DFT results

* Pb2HfO4 in Pbam, light: 405, lifetime: 1, gap: HSE06, bands: semilocal: HSE06, with r²SCAN's spin-orbit correction calculated bandgap of the PV cell absorber 2.90 eV
* Bi2Mg10Te7 in Imm2, light: 520, lifetime: 1, gap: HSE06, bands: semilocal: HSE06, with r²SCAN's spin-orbit correction calculated bandgap of the PV cell absorber 1.81 eV
* ordered Hg₀.₂Zn₀.₈Se in No. 4: HSE06, with r²SCAN's spin-orbit correction calculated bandgap of the PV cell absorber 1.76 eV
* chalcopyrite CdSiAs₂, light: lamp, lifetime: 1, gap: G0W0, bands: semilocal: G₀W₀@r²SCAN, with r²SCAN's spin-orbit correction calculated bandgap of the PV cell absorber 1.44 eV; vs experiment: band gap 1.6 eV (chalcopyrite, 298 K)
* CuCd2AlSe4 in I-42m, light: lamp, lifetime: 1, gap: HSE06, bands: semilocal: HSE06, with r²SCAN's spin-orbit correction calculated bandgap of the PV cell absorber 1.73 eV
* Ba₄Sb₂Te in No. 122, light: 638, lifetime: 1, gap: HSE06, bands: semilocal: HSE06, with r²SCAN's spin-orbit correction calculated bandgap of the PV cell absorber 1.41 eV
* In₇P₅S₃ in No. 160, light: lamp, lifetime: 1, gap: HSE06, bands: semilocal: HSE06, with r²SCAN's spin-orbit correction calculated bandgap of the PV cell absorber 1.51 eV
* massicot (PbO): HSE06, with r²SCAN's spin-orbit correction calculated bandgap of the PV cell absorber 2.84 eV; vs experiment: band gap 2.7 eV (at an unstated temperature)
* ZnGeAsP in No. 24, light: sun, lifetime: 1, gap: HSE06, bands: semilocal: HSE06, with r²SCAN's spin-orbit correction calculated bandgap of the PV cell absorber 1.62 eV
* BaCu₂O₂ in No. 141, light: 405, lifetime: 1, gap: HSE06, bands: semilocal: HSE06, with r²SCAN's spin-orbit correction calculated bandgap of the PV cell absorber 2.56 eV
* K2Na7Sb3 in P-3m1, light: sun, lifetime: 1, gap: HSE06, bands: semilocal: HSE06, with r²SCAN's spin-orbit correction calculated bandgap of the PV cell absorber 1.19 eV
* Ba₄As₂Te in No. 122, light: 638, lifetime: 1, gap: G0W0, bands: semilocal: G₀W₀@r²SCAN, with r²SCAN's spin-orbit correction calculated bandgap of the PV cell absorber 1.94 eV
* SbI₂Cl in No. 4: HSE06, with r²SCAN's spin-orbit correction calculated bandgap of the PV cell absorber 2.44 eV
* Ca2AsI in Fd-3m, light: 450, lifetime: 1, gap: HSE06, bands: semilocal: HSE06, with r²SCAN's spin-orbit correction calculated bandgap of the PV cell absorber 2.09 eV
* LiZn₂InTe₄ in No. 82, light: lamp, lifetime: 1, gap: HSE06, bands: semilocal: HSE06, with r²SCAN's spin-orbit correction calculated bandgap of the PV cell absorber 1.58 eV
* K3Cu3P2 in R-3m, light: 638, lifetime: 1, gap: HSE06, bands: semilocal, shift: -0.3: HSE06, with a shift set by hand (remark: with an input set by hand) calculated bandgap of the PV cell absorber 1.80 eV
* SiTe in No. 36: HSE06, with r²SCAN's spin-orbit correction calculated bandgap of the PV cell absorber 0.93 eV; vs experiment: SiTe (amorphous): optical gap 1.24 eV (mobility edge to mobility edge transition, pump-probe reflectivity)
* ordered ZnSe₀.₅S₀.₅ in No. 33, light: 405, lifetime: 1, gap: HSE06, bands: semilocal: HSE06, with r²SCAN's spin-orbit correction calculated bandgap of the PV cell absorber 2.76 eV
* OsSbSe in No. 14, light: sun, lifetime: 1, gap: G0W0, bands: semilocal: G₀W₀@r²SCAN, with r²SCAN's spin-orbit correction calculated bandgap of the PV cell absorber 1.36 eV
* Ba₂OSe in No. 59, light: 405, lifetime: 1, gap: HSE06, bands: semilocal: HSE06, with r²SCAN's spin-orbit correction calculated bandgap of the PV cell absorber 2.85 eV
* BaAu₂S₂ in No. 141, light: 405, lifetime: 1, gap: HSE06, bands: semilocal: HSE06, with r²SCAN's spin-orbit correction calculated bandgap of the PV cell absorber 2.48 eV; vs experiment: band gap 2.49 eV
* LiInSe2 in R-3m: HSE06, with r²SCAN's spin-orbit correction calculated bandgap of the PV cell absorber 1.58 eV; vs experiment: LiInSe2 (orthorhombic, Pna21): band gap 2.86 eV (direct)
* BaCu₂S₂ in No. 14: HSE06, with r²SCAN's spin-orbit correction calculated bandgap of the PV cell absorber 2.19 eV; vs experiment: BaCu2S2 (α, Pnma): band gap 2.3 eV
* TeSe₂ in No. 40, light: 520, lifetime: 1, gap: HSE06, bands: semilocal: HSE06, with r²SCAN's spin-orbit correction calculated bandgap of the PV cell absorber 1.71 eV